Computed values

Q: What does PBE+D3 give for ordered InSe0.5S0.5 (P-6m2) (-1.6% biaxial strain in the (0001) plane)?
A: The hole mass (harmonic mean over directions) is 0.221 m_e, the energy relative to the unstrained cell is 3.795 meV/atom and the mean in-plane stress, positive in tension is -1.345 GPa.

Task: estimate the DFT-r2SCAN result for GeSb2S2Te2 (Cm).
Answer: formation energy -0.08 eV per atom

Task: estimate the DFT-PBEsol result for sodium sulfate-V (+1.5% biaxial strain in the (001) plane).
Answer: computed band gap 4.97 eV

Q: What does DFT-PBEsol give for Au2O3Br (R-3m)?
A: The density is 8.789 g/cm³, the mean distance to the nearest neighbour is 2.193 Å, the lattice constant a is 6.700 Å, the lattice constant c is 15.21 Å and the mean distance from the Br site to its 6 nearest neighbours is 2.964 Å.

Q: What does PET-MAD-S 1.6 (machine-learned potential) give for a two-dimensional crystal of scandium(III) telluride (-2% uniaxial strain along a shortest lattice vector)?
A: The lowest optical phonon at the zone centre (negative if imaginary) is 46.39 cm⁻¹.

Q: What does DFT-PBEsol give for antiperovskite La3InN (Pm-3m)?
A: The volume is 26.0 Å³ per atom.
Experimentally, La3InN (Pm-3m) has a volume of 26.96 Å³/atom (diffraction).

Q: What does DFT-PBE give for CdMn2ZnSe4 (Pm) (-1.5% biaxial strain in the (100) plane)?
A: The largest spin moment on one atom is 4.080 μB, the energy relative to the unstrained cell is 3.307 meV/atom and the mean in-plane stress, positive in tension is -1.338 GPa.

Q: What does DFT-PBEsol give for CdMnTe2 (Cm) (+1.5% uniaxial strain along [100])?
A: The longest distance from Mn to its first shell of neighbours is 2.704 Å and the mean transverse strain is -0.512 %.

Q: What does PET-OMAD-S (machine-learned potential) give for palladium(II) selenide (F-43m)?
A: The formation energy is -0.09 eV per atom.

Task: estimate the DFT-r2SCAN result for TaW3CN3 (P3m1) (remark: doubtful: it includes the strain energy of another functional's geometry).
Answer: formation energy -0.42 eV per atom

Task: estimate the GW (G0W0 from PBE) result for InGaAlP3 (P3m1) (-1.5% uniaxial strain along [1-100]).
Answer: computed band gap 1.62 eV

Task: estimate the DFT-PBE result for Ta2WCN2 (Amm2).
Answer: volume 11.5 Å³ per atom

Q: What does DFT-PBEsol give for zirconium disulfide (P2_1/c) (-1.2% biaxial strain in the (001) plane)?
A: The hole mass (harmonic mean over directions) is 0.418 m_e, the energy relative to the unstrained cell is 2.559 meV/atom and the mean in-plane stress, positive in tension is -1.659 GPa.

Task: estimate the SevenNet-l3i5+D3(BJ) (machine-learned potential) result for orthorhombic tridymite (silica) (C222_1).
Answer: lowest optical phonon at the zone centre (negative if imaginary) 54.01 cm⁻¹

Q: What does TPSS give for CaO2 (I4/mmm) (remark: doubtful)?
A: The hole mass (harmonic mean over directions) is 1.952 m_e.

Q: What does GFN1-xTB (tight binding) give for ordered Ge0.5Si2.5N4 (I-4) (-3% uniaxial strain along [110])?
A: The volume is 10.5 Å³ per atom.

Task: estimate the rev-vdW-DF2 result for Ag3Zn (Pm-3m).
Answer: volume 16.8 Å³ per atom

Task: estimate the PBE+U result for Na2AgCoO3 (P-1).
Answer: formation energy -1.24 eV per atom

Task: estimate the PW91 result for Cd2SSe (P3m1) (+1% biaxial strain in the (0001) plane).
Answer: computed smallest direct gap 0.627 eV

Task: estimate the BLYP result for vacancy-ordered double perovskite Rb2SnCl6 (Fm-3m).
Answer: Poisson's ratio (Hill average) 0.296, longitudinal speed of sound in a polycrystal 2.409 km/s, transverse speed of sound in a polycrystal 1.296 km/s and elastic Debye temperature 133.6 K

Q: What does HSE06@PBE give for TlGaSe2 (I222) (+2% uniaxial strain along [010])?
A: The computed smallest direct gap is 1.088 eV.

Q: What does DFT-PBE give for Cu2Te (Fm-3m)?
A: The volume is 19.6 Å³ per atom.

Task: estimate the SevenNet-0 (machine-learned potential) result for Mg10GaBi (C2).
Answer: volume 23.0 Å³ per atom

Task: estimate the DFT-PBE result for Hf3V2CN4 (R-3m).
Answer: density of states within about 0.2 eV of the Fermi level 0.455 states/eV per atom

Task: estimate the DFT-r2SCAN result for zinc-blende Si0.5Ge0.5 (+1.12% shear strain between [110] and [001]).
Answer: computed band gap 0.73 eV
When Si0.5Ge0.5 (alloy, amorphous) is measured, the optical gap is 1.45 eV (film, hydrogenated a-Si,Ge:H, about 50 at.% Ge, glow discharge, Tauc plot).

Task: estimate the DFT (LDA) result for titanium orthosilicate (Cmmm) (+1.6% uniaxial strain along [100]).
Answer: computed smallest direct gap 1.032 eV

Task: estimate the DFT-PBE result for a two-dimensional crystal of ordered W0.5Mo0.5S2 (on the lattice of WMoSe4) (remark: without LO-TO splitting).
Answer: highest zone-center phonon frequency 421 cm⁻¹

Q: What does PBE+D3(BJ) give for indium oxybromide (Pmmn) (+3% uniaxial strain along [010])?
A: The lattice constant a is 3.628 Å, the lattice constant b is 4.220 Å, the lattice constant c is 8.604 Å, the density is 5.312 g/cm³, the mean distance to the nearest neighbour is 2.362 Å and the shortest distance from In to its first shell of neighbours is 2.201 Å.
In experiments on InOBr (Pmmn), a = 3.611 Å (quoted from ICSD 24059, on the paper's own axes).

Task: estimate the LAK result for Pb2ZnO3 (C2/m) (on the lattice of Sn2ZnO3).
Answer: mean electron effective mass 0.38 electron masses

Q: What does DFT-r2SCAN give for Ag4CuInSn2 (Pm) (-2% biaxial strain in the (010) plane)?
A: The lattice constant a is 5.713 Å, the lattice constant b is 4.660 Å, the lattice constant c is 5.760 Å, the density is 9.174 g/cm³, the mean distance to the nearest neighbour is 2.775 Å and the shortest distance from Cu to its first shell of neighbours is 2.684 Å.

Task: estimate the DFT-PBE result for Ni2GeSi (Pmm2).
Answer: volume 12.6 Å³ per atom

Q: What does DFT-PBE give for TeO2 (P42/mnm)?
A: The density of states within about 0.2 eV of the Fermi level is 0.044 states/eV per atom and the energy relative to the P41212 structure is 123.7 meV/atom.